DFT results

According to DFT-PBE, Mo2TaB2 (Pmmn) (spin-restricted) has a volume of 11.9 Å³ per atom.
At the hybrid DFT (HSE06) level, Mo3Zn2O8 (R3m) shows a calculated band gap of 2.54 eV. In experiments on Mo3Zn2O8 (polar hexagonal A2Mo3O8 (kamiokite type), P63mc), the band gap is 1.75 eV (single crystal, optical transmittance).
According to DFT (r2SCAN), AgSrO2 (Cmcm) (remark: the crystal is unstable) has an energy to give off O2 of 0.19 eV per molecule.
At the r2SCAN+U (U by linear response) level, Cr2LiF6 (P1) (element: Cr) shows a band gap by r2SCAN+U, with its own U and no V of 3.87 eV.
At the hybrid DFT (HSE06) level, SrBi2O6 (P-31m) shows a calculated band gap of 2.77 eV. When it is measured, the optical gap is 2.0 eV (diffuse reflectance).
According to DFT (r2SCAN), HgAgNa2F7 (Imma) has a calculated least direct gap of 0.65 eV.
At the DFT (r2SCAN) level, Be2Na2O3 (I213) shows an energy of formation of -2.26 eV per atom.
At the r2SCAN+rVV10 level, Zr2SrN2Br4 (P21/m) shows a density of 4.30 g/cm³, an energy above competing phases of 78 meV/atom and a cohesive energy of 5.30 eV/atom.